Computed values

KI [Fm-3m], at 6 GPa by PET-MAD-S 1.6 (machine-learned potential) → average volume per atom 34.1 A^3/atom [experiment: KI (Fm-3m) at ambient pressure: volume 44.09 Å³/atom (diffraction)]